Calculated properties

[PBE0@PBE] LaYO3 in P-3m1, +1.5% biaxial strain in the (0001) plane: calculated E_g = 6.40 eV
[HSE06@PBE] wurtzite CdSe: calculated E_g = 1.29 eV; vs lab value: band gap 1.75 eV (wurtzite, 298 K)
[PBEsol+D3] CuPt-ordered Ga₂AsSb, uniaxial [0001] strain of -0.5%: calculated E_g = 0.00 eV; vs lab value: unstrained GaAs0.5Sb0.5 (alloy, F-43m): band gap 0.81 eV
[HSE06@PBE] monoclinic Zn₃SSeTe in Cm, uniaxial [010] strain of -1.6%: calculated E_g = 1.77 eV
[HSE03] ZrSnS₂Se₂, 2D sheet, uniaxial strain of +1% parallel to the shortest primitive vector: calculated E_g = 0.26 eV
[HSE06@PBE] trigonal PbZnSSe in P3m1, ε = +3% along [0001], all other strain components zero: calculated E_g = 1.06 eV
[LDA] ScCu2GaO4 in P312, +3% biaxial strain in the (0001) plane: calculated E_g = 1.51 eV
[r²SCAN] rhombohedral Ga₂ScAlO₆ in R3, R3 ordered phase, 88% dissimilar pairs: calculated E_g = 4.59 eV
[mBJ] Li4TaBiV2O12 in R3, +0.8% biaxial strain in the (0001) plane: calculated E_g = 2.22 eV
[LDA] Ga2NP in R3m: calculated E_g = 0.00 eV
[HSE06@PBE] orthorhombic Ga₃Al₃NAs₅ in Pmm2: calculated E_g = 1.11 eV
[PBEsol] rhombohedral Ga₇As₆Sb in R3m, in the In₇As₆Sb lattice: calculated E_g = 0.00 eV
[PBEsol] WSe3 in P6/mmm: calculated E_g = 0.00 eV
[LDA] HgCd2S2Se in P3m1 (remark: doubtful: so small a gap may close between the k-points): calculated E_g = 0.04 eV
[LDA] tetragonal ScGaN₂ in P-4m2, ε = +4.5% along [100], all other strain components zero: calculated E_g = 1.76 eV
[HSE03] BaTi2O5 in C2/m, +3% biaxial strain in the (001) plane: calculated E_g = 2.78 eV; vs lab value: BaTi2O5 (C2): optical gap 3.4 eV (roughly, at an unstated temperature, from the optical absorption edge, on a single crystal)
[HSE06@PBE] LiCaAlF₆ (LiCAF), biaxial ε_∥ = -1.5%, (0001) plane: calculated E_g = 10.26 eV; vs lab value: unstrained LiCaAlF6 (P-31c): optical gap 10.7 eV (optical absorption edge)
[r²SCAN] monoclinic TaNb₂Sb₃ in Cm: calculated E_g = 0.00 eV
[r2SCANh] tetragonal TiWTe₈ in P422, biaxial ε_∥ = +1.2%, (001) plane: calculated E_g = 0.00 eV
[HSE06] Bi₂S₃, 2D sheet, in the Bi₂Se₃ lattice: calculated E_g = 1.44 eV
[HSE06@PBE] orthorhombic WMo₃S₈ in Pmm2, P = 3 GPa: calculated E_g = 1.07 eV
[revPBE] rhombohedral BaCo₂AsPO₈ in R3: calculated E_g = 0.00 eV
[LDA+U] Mn2ZrSnO6 in R3: calculated E_g = 2.15 eV
[HSE06] rhombohedral GeSi₄ in R3m, biaxial ε_∥ = +2%, (10-10) plane: calculated E_g = 0.85 eV; vs lab value: Si0.8Ge0.2 (alloy, amorphous): optical gap 1.62 eV (film, hydrogenated (a-Si1-xGex:H), glow discharge)